DFT (r2SCAN) predicts that YSI in Pmmn has an ε$_∞$ (r2SCAN) of 4.52. DFT (r2SCAN) predicts that zincblende AlP in F$\bar{4}$3m has an ε$_∞$ (r2SCAN) of 7.33. In the lab, AlP (F-43m) shows an electronic permittivity of 7.4 (cubic). DFT (r2SCAN) predicts that LiCaAlF6 in R3 has an ε$_∞$ (r2SCAN) of 1.93. DFT (r2SCAN) gives LiAcTeF2 in R-3m an ε$_∞$ (r2SCAN) of 4.27. DFT (r2SCAN) gives Na$_2$MgC$_4$ in P4$_2$/nnm an ε$_∞$ (r2SCAN) of 2.56. DFT (r2SCAN) predicts that YbClF in P4/nmm has an ε$_∞$ (r2SCAN) of 3.64. DFT (r2SCAN) gives NaBrO3 in P213 an ε$_∞$ (r2SCAN) of 2.67. DFT (r2SCAN) gives Ba$_2$MgF$_6$ in I4/mmm an ε$_∞$ (r2SCAN) of 2.40. DFT (r2SCAN) predicts that cubic perovskite LaAlO$_3$ has an ε$_∞$ (r2SCAN) of 4.45. As measured, LaAlO3 (phase not stated) has an electronic permittivity of 4. DFT (r2SCAN) gives Ca$_3$BN$_3$ in P4/mmm an ε$_∞$ (r2SCAN) of 4.88. DFT (r2SCAN) predicts that SrSiO$_3$ in Pna2$_1$ has an ε$_∞$ (r2SCAN) of 2.75. DFT (r2SCAN) gives NaMg3InTe5 in P3m1 an ε$_∞$ (r2SCAN) of 6.30. DFT (r2SCAN) gives beta-BiNbO$_4$ an ε$_∞$ (r2SCAN) of 5.74. DFT (r2SCAN) predicts that MgGe$_2$Se$_3$ in P$\bar{3}$m1 has an ε$_∞$ (r2SCAN) of 16.88. DFT (r2SCAN) predicts that YAlO$_3$ in Pnma has an ε$_∞$ (r2SCAN) of 3.84. Experimentally, YAlO3 (Pnma) has an electronic permittivity of 3.677 (orthorhombic distorted perovskite (Pbnm), single crystal, along a, 300 K, spectroscopic ellipsometry). DFT (r2SCAN) gives BaCO$_3$ in R3m an ε$_∞$ (r2SCAN) of 2.77.